Computed values

| Formula | Symmetry | System | Method | Remark | Electron affinity (EA) [eV] | experimental value |
|---|---|---|---|---|---|---|
| wurtzite InN | P63mc | (11-20) surface, 9.0 Å film | PW91 | - | 5.03 | InN (P63mc): electron affinity 5.8 eV |
| zinc-blende SiGe | F-43m | (110) surface, 15.7 Å film, hydrogen-capped | GGA-PBE | - | 3.57 | - |
| monoclinic Sc5InN6 | No. 12 | (100) surface plane, 14.3 Å thick | GGA-PBEsol | - | 3.33 | - |
| triclinic manganese disulfide | No. 2 | 2D slab, N = 2 layers | r2SCAN+rVV10 | doubtful | 5.34 | - |
| rhombohedral PbSnSTe | No. 160 | (11-20) surface plane, 4.4 Å thick | HSE06@PBE | - | 3.31 | - |
| orthorhombic InGaN2 | No. 26 | (010) surface plane, 5.8 Å thick | HSE06@PBE | - | 4.17 | - |
| hexagonal InGaSe2 | No. 186 | 2D slab, N = 2 layers | PBE+D3(BJ) | doubtful | 4.72 | - |
| lithium telluride | - | (111) thin film, roughly 11 Å in thickness, outermost Li sites occupied by Na | PW91+U | - | 1.13 | - |
| orthorhombic yttrium niobate | No. 44 | (010) surface plane, 13.2 Å thick | r²SCAN | - | 2.68 | - |
| rock-salt potassium chloride | - | (001) surface plane, 12.5 Å thick | HSE | - | 0.98 | KCl (Fm-3m): electron affinity 0.413 eV |
| rhombohedral AgGaNBr | No. 160 | (11-20) surface plane, 10.0 Å thick | DFT-LDA | - | 5.80 | - |
| hexagonal tungsten disulfide | No. 194 | 2D slab, N = 3 layers | PBE+D3(BJ) | - | 3.97 | WS2 (R3m): electron affinity 3.62 eV (film, 1 layer, inverse photoemission with UPS) |
| argutite (germanium dioxide) | - | (110) surface plane, 9.4 Å thick | GGA-PBEsol | - | 6.44 | - |
| PbSbS2Br | C2/m | (100) surface, 6.8 Å film | r²SCAN | - | 4.77 | - |
| In3Sb3SeS5Te3 | - | 2D slab | GGA-PBEsol | doubtful | 5.15 | - |
| orthorhombic TiWO5 | No. 31 | (100) surface plane, 3.8 Å thick | r²SCAN | - | 4.23 | - |